DFT results

| formula | symmetry | lab value | functional | calculated energy band gap [eV] |
|---|---|---|---|---|
| CaPd2As2 | P4/mmm, No. 123 | CaPd2As2 (I4/mmm): band gap 0 eV (a metal, no gap) | DFT (LDA) | 0.0 |
| BaSr3Mg2P3Cl3 | Cm, No. 8 | - | DFT-r2SCAN | 0.8 |
| BiAsS2I2 | Pmc21 | - | HSE06@PBE | 2.1 |
| Zn3CdSe4 | P-43m | Zn3CdSe4 (alloy, F-43m): band gap 2.46 eV (film, 15 K, photoluminescence) | DFT-PBEsol | 1.2 |